Simulation summary

MgAl<sub>3</sub>B<sub>8</sub> (Pmmm, orthorhombic) by DFT (LDA) (remark: doubtful) => D(E) averaged from about 0.4 eV below to about 0.4 eV above E<sub>F</sub> 0.104 states/eV per atom
D0a NbNi<sub>3</sub> by DFT (PBEsol) => volumetric mass density 9.401 g/cm³, mean NN distance 2.496 Å, unit cell dimension a 4.194 Å, lattice constant b 5.043 Å, c lattice constant 4.492 Å, mean bond length between the Nb site and its 12 nearest neighbours 2.573 Å; vs lab value: a = 4.25, b = 5.11, c = 4.54 Å (diffraction, on the paper's own axes)
ZnBiF<sub>6</sub> (R-3, rhombohedral), +2.4% strain along [0001], no Poisson relaxation by PET-MAD-S 1.6 (machine-learned potential) (remark: doubtful: it relaxed to a cell whose proportions differ from the given one's by over 8%) => E<sub>strain</sub> 1.901 meV/atom, tension-positive uniaxial stress 1.709 GPa
Sb<sub>2</sub>RuFeO<sub>6</sub> (C2/m, monoclinic), under 20 GPa by DFT (PBE) => unit cell dimension a 5.637 Å, lattice constant b 5.213 Å, c lattice constant 7.491 Å, volumetric mass density 7.502 g/cm³, mean NN distance 1.924 Å, smallest first-neighbour distance of iron 1.840 Å
Sc<sub>2</sub>GaAlO<sub>6</sub> (R3, rhombohedral) by DFT (LDA) => cell volume per atom 10.1 A^3/atom
In2Ga3P2As3 (Cm), +1% biaxial strain in the (010) plane by DFT (PBE) => calculated band gap 0.42 eV
FeSbO<sub>4</sub> (F222, orthorhombic), +2.4% equibiaxial strain in (100), other strain components zero by r2SCAN+rVV10 => net spin moment 0.00 μB/atom
Ti<sub>2</sub>GeO<sub>6</sub> (C222, orthorhombic), +1.2% axial strain in the [100] direction by HSEsol => calculated band gap 5.40 eV